{"compound": "LaSc3S4", "space_group": "Pm-3m", "method": "HSE12", "calculated Eg [eV]": 0.0}
{"compound": "GeInSbSe", "space_group": "P3m1, #156", "system": "at the lattice parameters of GeGaSbSe", "method": "PBEsol+D3", "calculated Eg [eV]": 0.0}
{"compound": "RuAl7", "space_group": "Cmmm", "method": "HSE12", "calculated Eg [eV]": 0.0}
{"compound": "Cd3Zn2Te5", "space_group": "R3m, #160", "system": "uniaxial strain ∥ [11-20]: -1.5%", "measured": "Zn0.40Cd0.60Te (alloy, F-43m): band gap = 1.84 eV (film, 4.5 K, exciton photoluminescence plus binding energy)", "method": "HSE06", "calculated Eg [eV]": 1.5}
{"compound": "ZrCuAl5", "space_group": "P4/mmm, #123", "method": "HISS", "calculated Eg [eV]": 0.0}
{"compound": "MgSnPAs", "space_group": "I212121", "system": "on the lattice of CdSnPAs", "method": "HSE12", "calculated Eg [eV]": 1.8}
{"compound": "zinc selenide (ZnSe)", "system": "uniaxial strain ∥ [110]: +4.5%", "measured": "unstrained ZnSe (cubic, F-43m): band gap = 2.67 eV (300 K)", "method": "PBEsol", "calculated Eg [eV]": 1.1}
{"compound": "Mg2CdSc6Hg3", "space_group": "Cmmm, #65", "system": "at the lattice parameters of Mg2CdSc6Zn3", "method": "PBEsol", "calculated Eg [eV]": 0.0}
{"compound": "FeCoAl2", "space_group": "Fm-3m, #225", "system": "at a pressure of 5 GPa", "method": "HSE06", "calculated Eg [eV]": 0.0}
{"compound": "Rh2Ga2Ge", "space_group": "P-3m1, #164", "system": "at the lattice parameters of Co2Ga2Ge", "method": "PBEsol", "calculated Eg [eV]": 0.0}
{"compound": "RbBaAs", "space_group": "P4/nmm, #129", "method": "HSE06", "calculated Eg [eV]": 1.3}
{"compound": "Pb2Cd2S3Te", "space_group": "Cm, #8", "system": "uniaxial strain ∥ [010]: -0.8%", "method": "LDA", "remark": "doubtful: it relaxed to a cell whose proportions differ from the given one's by over 8%", "calculated Eg [eV]": 0.2}
{"compound": "zinc hexafluorostannate (ZnSnF6)", "space_group": "R-3, #148", "method": "r2SCAN", "calculated Eg [eV]": 4.6}
{"compound": "Al3B3As4Sb2", "space_group": "P3m1", "system": "-0.75% biaxial strain in the (0001) plane", "method": "r2SCAN", "calculated Eg [eV]": 0.0}
{"compound": "Fe2Co3Ge", "space_group": "P-3m1, #164", "system": "uniaxial strain ∥ [0001]: -3%", "method": "HSE06", "calculated Eg [eV]": 0.0}
{"compound": "Sr5CaO6", "space_group": "C2/m, #12", "method": "HSE06", "calculated Eg [eV]": 4.8}
{"compound": "MgZn4Se5", "space_group": "I-4, #82", "method": "mTASK", "calculated Eg [eV]": 3.5}
{"compound": "MgZn3S2Se2", "space_group": "Fmm2, #42", "method": "PBEsol", "calculated Eg [eV]": 1.8}
{"compound": "Mg5Se2Te3", "space_group": "I-4m2, #119", "system": "uniaxial strain ∥ [001]: -0.8%", "method": "PBEsol", "calculated Eg [eV]": 2.1}
{"compound": "BaBi2O4", "space_group": "C2/m, #12", "system": "under biaxial strain of +2.4% in the (100) plane", "method": "RS-DDH", "calculated Eg [eV]": 4.2}
{"compound": "YCo3B2", "space_group": "P6/mmm, #191", "system": "at a pressure of 5 GPa", "measured": "YCo3B2 (P6/mmm) at ambient pressure: band gap = 0 eV (a metal, no gap)", "method": "HSEsol", "calculated Eg [eV]": 0.0}
{"compound": "LaTiP2", "space_group": "R-3m, #166", "system": "at the lattice parameters of LaScP2", "method": "HSE06", "calculated Eg [eV]": 0.0}
{"compound": "Ce2Fe3CoP4", "space_group": "C222, #21", "method": "HSE06", "calculated Eg [eV]": 0.0}
{"compound": "BaPdBi2", "space_group": "Cmcm, #63", "method": "HSE06", "calculated Eg [eV]": 0.0}